GGA-PBEsol run on Ni3Cd (#139), antiferromagnetic order between adjacent (100) planes finished: net magnetization = 0.00 μ_B/atom
PBEsol+SOC run on BiY2FeO6 (#146) (remark: not the ground state) finished: net magnetization = 0.50 μ_B/atom
r²SCAN run on Ce2O3 (#164), -4.5% biaxial strain in (11-20), no Poisson relaxation finished: net magnetization = 0.40 μ_B/atom
r2SCAN+rVV10 run on CoNi2Pt3Al6 (Pm), on the lattice of CoNi2Cu3Al6 finished: net magnetization = 0.09 μ_B/atom
LDA run on stannite-type Cu2MnSnS4, +0.5% [001] uniaxial strain finished: net magnetization = 0.60 μ_B/atom; vs experiment: unstrained Cu2MnSnS4 (I-42m): saturation moment per atom 0.5875 μB (in a saturating field, 1.4 K, vibrating-sample magnetometry)
WC run on BaCo2Pb2 (I4/mmm) finished: net magnetization = 0.23 μ_B/atom
GGA-PBEsol run on USbS (#139) finished: net magnetization = 0.85 μ_B/atom
GGA-PBEsol run on SmMn2Sn2 (I4/mmm) finished: net magnetization = 1.16 μ_B/atom
LDA run on Eu2H3Cl (#164), biaxial ε∥ = +2.4%, (0001) plane finished: net magnetization = 2.33 μ_B/atom
TM run on MnCu4ZnAlGa (#123), with the lattice vectors of MnCu4ZnInGa finished: net magnetization = 0.45 μ_B/atom
HSE run on MnV5B8 (#5) finished: net magnetization = 0.21 μ_B/atom
HSE run on wurtzite MnS, under an applied pressure of 4.5 GPa (remark: not the ground state) finished: net magnetization = 2.50 μ_B/atom
GGA-PBEsol run on Fe3Sn (#194), 120-degree spin ordering finished: net magnetization = 0.00 μ_B/atom; vs experiment: Fe3Sn (P63/mmc): net moment 1.7 μB/atom (at 2 K, by SQUID magnetometry, on a single crystal)
r²SCAN run on Ni7Mg (#225), biaxial ε∥ = +0.5%, (001) plane (remark: doubtful) finished: net magnetization = 0.52 μ_B/atom
AM05 run on Ni7Co (#166), with the lattice vectors of Fe7Co finished: net magnetization = 0.72 μ_B/atom
GGA-PBEsol run on Lu2CrAlO6 (#123) (remark: not the ground state) finished: net magnetization = 0.30 μ_B/atom